NaNdS2 (R-3m), +1% biaxial strain in the (0001) plane, other dimensions held | PET-OMat-S+D3(BJ) (machine-learned potential) (remark: without LO-TO splitting) | highest optical phonon frequency at Γ 257 1/cm
WMoSe4, nanosheet, biaxial strain ε_∥ = +2% | PBEsol (remark: without LO-TO splitting) | highest optical phonon frequency at Γ 329 1/cm
SnSi11 (P-4m2, No. 115), ε_biax = +3% in the (001) plane | PET-OMat-S (machine-learned potential) (remark: without LO-TO splitting) | highest optical phonon frequency at Γ 473 1/cm
MgBrI (P3m1, No. 156) | PET-MAD-S 1.6+D3(BJ) (machine-learned potential) (remark: without LO-TO splitting) | highest optical phonon frequency at Γ 278 1/cm
TaCrN2 (Imm2, No. 44) | MACE-MPA-0 (machine-learned potential) (remark: without LO-TO splitting) | highest optical phonon frequency at Γ 493 1/cm
greenockite (CdS), under uniaxial strain of -2.4% in the [11-20] direction | LDA (remark: without LO-TO splitting) | highest optical phonon frequency at Γ 310 1/cm; vs experiment: CdS (F-43m): highest zone-centre phonon = 246 cm⁻¹ (film, 4.1 nm, 100 K, in situ resonant Raman)
S (P3221), -0.75% biaxial strain in the (0001) plane | r2SCAN+D3(BJ) (remark: without LO-TO splitting) | highest optical phonon frequency at Γ 509 1/cm; vs experiment: unstrained S (Fddd): highest zone-centre phonon = 477 cm⁻¹ (the highest of the modes with A_g symmetry, below 20 K, by vibrational spectroscopy)
cubic AlN (F-43m, No. 216), at 3 gigapascals | PW91 (remark: without LO-TO splitting) | highest optical phonon frequency at Γ 652 1/cm; vs experiment: AlN (F-43m): highest zone-centre phonon = 646 cm⁻¹ (film, infrared spectroscopic ellipsometry)